DFT results

## SrCa2P2 [P-3m1]
TASK results
theoretical Eg^dir: 3.109 eV

## Cs2GeCl5I [I4mm]
DD-r2SCANH results
theoretical Eg^dir: 3.606 eV

## MoO2Cl2 [Cc]
LDA results
theoretical Eg^dir: 1.929 eV

## PdO2 [P63mc], +1.5% biaxial strain in the (0001) plane
HSE06+D3(BJ) results
theoretical Eg^dir: 2.844 eV

## CsPbTlCl6 [P312], +2% biaxial strain in the (11-20) plane
HSE06 results
theoretical Eg^dir: 3.144 eV

## SrCaNCl [P-6m2]
GW (G₀W₀@r2SCAN) results
theoretical Eg^dir: 3.717 eV

## NbRhSi [F-43m]
revM06 results
theoretical Eg^dir: 3.095 eV

## ordered Al0.5Ga0.5N [P-4m2]
HSE06 results
theoretical Eg^dir: 4.077 eV

## ScCuOS [R-3m]
optB88-vdW results
theoretical Eg^dir: 1.736 eV

## Zr4S3SeTe4 [P3m1], constrained to the Sn4S3SeTe4 lattice
HSEsol+SOC results
remark: doubtful: the gap is so narrow that the bands may be crossed or inverted
theoretical Eg^dir: 0.509 eV

## TiMnCoSn [F-43m]
HSE06 results
theoretical Eg^dir: 1.359 eV

## KCuH2 [C2/m]
TASK results
theoretical Eg^dir: 2.636 eV

## Mg2Hg2ZnSe5 [R3m]
BLYP+D3 results
theoretical Eg^dir: 0.488 eV

## Sr2Hf3O8 [C2/m], at a pressure of 3 GPa
HSE06 results
theoretical Eg^dir: 6.201 eV

## 3R-GaSe, -0.8% strain applied along the [11-20] axis
HSE06+D3 results
theoretical Eg^dir: 1.983 eV
strain-induced change in total energy: 0.530 meV atom⁻¹
σ_uniaxial (tensile > 0): -0.826 GPa
experimental value: unstrained GaSe (R3m): band gap 2.0 eV

## Ba2IrH5 [I4mm]
SOGGA results
theoretical Eg^dir: 0.417 eV